1. MgZnSn in P6₃/mmc: PBEsol (remark: without LO-TO splitting) ω_max(Γ) 265 1/cm
2. COS in R3m: PET-OMat-S+D3(BJ) (machine-learned potential) (remark: without LO-TO splitting) ω_max(Γ) 2027 1/cm [experiment: COS (R3m): highest zone-centre phonon = 2004 cm⁻¹ (film, 65 K, infrared transmission at normal incidence)]